DFT results

crystal & symmetry & system & method & result & measured \\
\hline
SiO2 (silicon dioxide) & P1 & - & DSH & calculated lowest direct band-gap energy E_dir 11.09 eV & SiO2 (P42/mnm): optical gap = 8.75 eV (single crystal, 290 K, optical absorption threshold) \\
MgSe (magnesium selenide) & R3m & +3% strain applied along the [1-100] axis & HISS & calculated lowest direct band-gap energy E_dir 3.973 eV & unstrained MgSe (zincblende, F-43m): band gap = 4.0 eV \\
beta-tellurium trioxide & - & -1.6% strain applied along the [0001] axis & HSE06 & calculated lowest direct band-gap energy E_dir 3.042 eV & - \\
CdAlSbSe & R3m & ε_biax = -1% in the (0001) plane & r2SCAN & calculated lowest direct band-gap energy E_dir 0.880 eV & - \\
half-Heusler ScPtSb & F-43m & ε_biax = -1% in the (110) plane & TPSSh & calculated lowest direct band-gap energy E_dir 1.322 eV & - \\
Sr2OPo & P4/nmm & strained +4.5% in shear between [001] and [110] & HSE06 & calculated lowest direct band-gap energy E_dir 2.595 eV & - \\
K2AgIrH6 & P-3m1 & - & PBEsol0+SOC & calculated lowest direct band-gap energy E_dir 4.502 eV; modulus of rigidity (Hill average) 12.10 GPa; polycrystalline Young's modulus (Hill) 31.03 GPa; elastic modulus C11 37.22 GPa; elastic modulus C12 11.72 GPa; elastic modulus C13 -0.18 GPa & - \\
β-barium hexafluorozirconate & - & - & DD-RSH-CAM & calculated lowest direct band-gap energy E_dir 12.62 eV & - \\